When unstrained LaNi2P2 (I4/mmm) is measured, the volume is 15.47 Å³/atom (diffraction).
Q: What does GGA-PBEsol give for tetragonal LaNi2P2 in I4/mmm (-1% biaxial strain in the (001) plane)?
A: The volume is 15 Å³/atom.

Q: What does HSE give for rhombohedral BaSbO3 in R-3 (-0.75% biaxial strain in the (11-20) plane)?
A: The lattice constant c is 14.51 Å, the density is 6.777 g/cm³, the mean distance to the nearest neighbour is 2.178 Å, the shortest distance from O to its first shell of neighbours is 1.996 Å, the longest distance from O to its first shell of neighbours is 2.248 Å and the strain normal to the (11-20) plane is 0.721 %.